First-principles data

PET-OMat-S+D3(BJ) (machine-learned potential) run on matlockite-type BiOCl, at p = 2 GPa finished: volume = 18.0 Å³/atom [experiment: BiOCl (P4/nmm) at ambient pressure: volume 18.59 Å³/atom (diffraction)]
PET-OMat-S (machine-learned potential) run on L21 ScAg2In finished: volume = 19.6 Å³/atom [experiment: volume 18.97 Å³/atom (diffraction)]
PBE run on tetragonal CsSnI2Br (P4/mmm, No. 123), +2.4% (001) biaxial strain finished: volume = 48.9 Å³/atom
PET-OMat-S+D3(BJ) (machine-learned potential) run on tetragonal Zn4TeSe2S (P-42m, No. 111) finished: volume = 23.2 Å³/atom
rev-vdW-DF2 run on trigonal NbSi3C3Sn (P3m1, No. 156) finished: volume = 13.4 Å³/atom
PW91 run on tetragonal RhCuAl4 (P4/mmm, No. 123), at p = 2.5 GPa finished: volume = 16.5 Å³/atom
PBE run on orthorhombic Al4O5 (Cmcm, No. 63) finished: volume = 9.9 Å³/atom
optB88-vdW run on monoclinic TiSnS2Se2 (P2/m, No. 10), -1% (100) biaxial strain finished: volume = 23.1 Å³/atom
PBE run on fcc Pt finished: volume = 15.6 Å³/atom [experiment: volume 15.08 Å³/atom (diffraction)]
revPBE+D3 run on orthorhombic SrSnO3 (Imma, No. 74), -4.5% (001) biaxial strain finished: volume = 13.1 Å³/atom [experiment: unstrained SrSnO3 (Pnma): volume 13.07 Å³/atom (diffraction)]
Tersoff (force field) run on 8H-SiC, +0.8% (0001) biaxial strain finished: volume = 9.9 Å³/atom [experiment: unstrained SiC (8-layer polytype, P63mc): volume 10.34 Å³/atom (diffraction)]
PBEsol run on hexagonal MnSe (P6_3/mmc, No. 194) (remark: not the ground state) finished: volume = 17.4 Å³/atom [experiment: MnSe (P63mc): volume 24.70 Å³/atom (diffraction)]